Calculated properties

Crystal  Space group  System  Method  Remark  Result  experiment
triclinic C2H7N3O2  P-1, no. 2  P = 4 GPa  HSE06+D3  -  volume 6.9 A^3/atom  C2H7N3O2 (P-1) at ambient pressure: volume = 7.98 Å³/atom (293 K, diffraction)
monoclinic Ag9Cu3Sn4  Pm, no. 6  -1.5% (010) biaxial strain  DFT (r2SCAN)  -  maximum first-shell bond length around silver 3.126 angstrom; lattice strain perpendicular to the (010) planes 1.519 %  -
rhombohedral SrLu2HfO6  R-3, no. 148  -2% (0001) biaxial strain  DFT-PBEsol  -  volume 14.3 A^3/atom  -
tetragonal AuCu2GaS4  I-42m, no. 121  +1% (001) biaxial strain  hybrid DFT (HSE06)  -  DOS within ~0.2 eV of E_F 0.499 states/eV per atom  -
hexagonal Zr6PtSe2  P-62m, no. 189  -  DFT (r2SCAN)  -  density 8.229 g cm⁻³; average nearest-neighbor distance 2.796 angstrom; unit-cell edge length a 7.524 angstrom; c 3.705 angstrom; average Pt-site bond length (6 nearest neighbors) 2.678 angstrom  -
orthorhombic TiAlO3  Pnma, no. 62  uniaxial [010] strain of +3%, laterally clamped  DFT (r2SCAN)  -  average nearest-neighbor distance 1.927 angstrom; shortest Ti–neighbor distance in the first coordination shell 2.046 angstrom; maximum first-shell bond length around titanium 2.263 angstrom  -
tetragonal BaLaMn2S5  P4/mmm, no. 123  P = 8 GPa  PET-OMat-S (machine-learned potential)  -  volume 18.8 A^3/atom  -
monoclinic TaNi2Mo8  C2/m, no. 12  -  DFT-PBEsol  -  ΔE_f 0.10 eV per atom  -
tetragonal Ti2IrSi2  P4/mbm, no. 127  -  SevenNet-0 (machine-learned potential)  without LO-TO splitting  highest optical phonon frequency at Γ 408 cm^-1  -
monoclinic LaWO4  C2/c, no. 15  +2% (010) biaxial strain  DFT-PBEsol  -  calculated E_g 0.00 eV  -
monoclinic Co2Pt3Pd2  C2/m, no. 12  ferromagnetic  DFT-PBEsol  -  volume 13.8 A^3/atom  -
tetragonal La3YIn4  P4/mmm, no. 123  [100] axis strained uniaxially by +1.5%  MACE-MPA-0 (machine-learned potential)  -  strain energy 0.331 meV per atom; stress along the uniaxial loading direction (positive for tension) 0.218 GPa  -
orthorhombic Y3NbO7  Cmcm, no. 63  -  r2SCAN+D3(BJ)  -  volume 12.9 A^3/atom  -
HgMg4Se2Te3  R3m  -0.8% uniaxial strain along [11-20]  hybrid DFT (HSE06)  -  average electron effective mass 0.16 m_0  -
monoclinic C6H3F3  C2/c, no. 15  -  HSE06+D3(BJ)  without LO-TO splitting  highest optical phonon frequency at Γ 3254 cm^-1  -
trigonal Fe5Si  P-3m1, no. 164  -0.5% (0001) biaxial strain  WC  -  volume 10.6 A^3/atom  -
orthorhombic CrCo2B4  Immm, no. 71  -  PET-OMat-S (machine-learned potential)  -  polycrystalline shear modulus in the Voigt-Reuss-Hill approximation 167.4 GPa; E_Hill 424.6 GPa; Voigt-Reuss-Hill Poisson ratio ν_VRH 0.268; longitudinal wave speed c_L in a polycrystal 8.952 km/s; v_t (polycrystal) 5.039 km/s; Debye temperature from elastic constants 846.5 K  -
Sr4SeTe3  Cmmm  -  DFT (LDA)  -  volume 33.2 A^3/atom  -
orthorhombic Au3Ag  Pmm2, no. 25  -  hybrid DFT (HSE06)  -  ΔE_f -0.04 eV per atom  -
orthorhombic Sn2SeS3  Pmc21, no. 26  -  DFT-PBEsol  -  reflectance R at λ = 589 nm 45.55 %; index of refraction n for 589 nm light 3.878; k (589 nm) 2.167; index of refraction n for 193 nm light 1.309; k (193 nm) 2.072  -
C6H10N22O4  P-1  at 3 GPa  PET-OMAD-S+D3(BJ) (machine-learned potential)  -  lowest zone-center optical phonon frequency (negative if imaginary) 21.84 cm^-1  -
AgCu5  P-62m  -  DFT-PBEsol  -  volume 12.3 A^3/atom  -
tetragonal Co4PtPd2Ni3  P4mm, no. 99  P = 15 GPa  DFT (r2SCAN)  -  volume 11.4 A^3/atom  -
tetragonal InAlTe2  I4/mcm, no. 140  initial space group I4/mcm  DFT (r2SCAN)  -  photon energy at which the absorption coefficient reaches 10 μm⁻¹ 1.953 eV; reflectance R at λ = 589 nm 39.04 %; index of refraction n for 589 nm light 4.199; k (589 nm) 0.723; index of refraction n for 193 nm light 1.372; k (193 nm) 2.301  -